Computed values

Crystal & Symmetry & System & Method & Remark & V/N [Å^3/atom] & measured \\
\hline
monoclinic AuNbTa$_{3}$ & No. 8 & - & MACE-MPA-0 (machine-learned potential) & - & 18.0 & - \\
TiTa2W5 & I4/mmm & - & DFT (r2SCAN) & - & 16.3 & - \\
cubic GaInTiY & No. 216 & - & r2SCAN+D3(BJ) & not the ground state & 21.0 & - \\
ZrAlGa2 & P4/mmm & - & r2SCAN+SOC & - & 17.0 & - \\
tetragonal TiSiC$_{2}$ & No. 115 & at 4.5 GPa & DFT (LDA) & - & 11.2 & - \\
tetragonal BiNa$_{3}$S$_{4}$ & No. 121 & - & r2SCAN+SOC & - & 29.7 & - \\
monoclinic MgCaSrSe$_{3}$ & No. 15 & - & DFT (r2SCAN) & - & 25.9 & - \\
AlSb & - & +2% biaxial strain in the (111) plane & PBEsol+SOC & - & 30.2 & unstrained AlSb (F-43m): volume 28.86 Å³/atom (diffraction) \\